First-principles data

hybrid DFT (HSE06) run on InGa3As4 in Pmm2, +1% biaxial strain in the (010) plane, other dimensions held finished: mean NN distance = 2.495 Å, shortest As nearest-neighbour distance = 2.466 Å, longest As bond length in the first coordination shell = 2.635 Å
hybrid DFT (HSE06) run on VW in Fd-3m, +1.5% biaxial strain in the (111) plane finished: computed electronic band gap = 0.00 eV
MGGAC run on Ga3AlN2P2 in Cmm2 (remark: doubtful: the gap is so narrow that the bands may be inverted) finished: CBM effective mass = 0.16 m0
DFT (r2SCAN) run on NaNb3O8 in C2/c finished: direction-averaged optical dielectric constant = 4.978, isotropically averaged refractive index n(λ → ∞) = 2.231
DFT (PBEsol) run on Sr2GeSe4 in P2_1/m finished: maximum phonon frequency at Γ (simulation cell) = 290.7 cm-1
PET-MAD-S 1.6 (machine-learned potential) run on La3YTe4F4 in P2/m (remark: doubtful: the cell and its end members may not have kept one structure) finished: mixing energy relative to LaTeF and YTeF in the R-3m structure = 48.56 meV per atom
PET-OMAD-S (machine-learned potential) run on CdMg4SSe4 in Imm2 finished: isotropic shear modulus μ (Hill approximation) = 13.54 GPa, Hill-averaged Young's modulus = 37.13 GPa, ν_H = 0.371, longitudinal sound velocity v_l (polycrystalline) = 4.289 km/s, speed of sound (shear waves, polycrystal) = 1.942 km/s, θ_D^el = 220.7 K
DFT (PBEsol) run on CsBiSTe in R3m finished: isotropically averaged refractive index n(λ → ∞) = 3.145
LDA (VWN) run on NbPtSi2 in P4/nmm finished: mean density of states in a window of roughly ±0.2 eV centred on E_F = 0.509 states/eV per atom
r2SCAN+D3(BJ)-ATM run on InGaAsP in P-4m2, +1.5% uniaxial strain along [001] finished: elastic strain energy = 1.276 meV per atom, axial stress under uniaxial loading (tensile positive) = 1.156 GPa
DFT (PBEsol) run on CdHf3N4 in Pm-3m finished: lowest zone-center optical phonon frequency (negative if imaginary) = 107.8 cm-1
DFT-LDA run on Ta3NbCo4Si4 in P-43m finished: computed electronic band gap = 1.07 eV
GW (G0W0@PBE) run on MgZnO2 in Cm finished: computed electronic band gap = 3.65 eV; vs measured: MgZnO2 (alloy, P63mc): band gap 4.5 eV (film)
r2SCAN+rVV10 run on KLi6BiO6 in R-3m finished: computed electronic band gap = 2.18 eV
r2SCAN+D3(BJ) run on AlSnSe3 in P-31m finished: CBM effective mass = 0.15 m0
DFT (r2SCAN) run on PdNiP in P-62m, on the lattice of PdNiAs (remark: without LO-TO splitting) finished: maximum zone-center phonon frequency (no LO-TO splitting) = 294 cm-1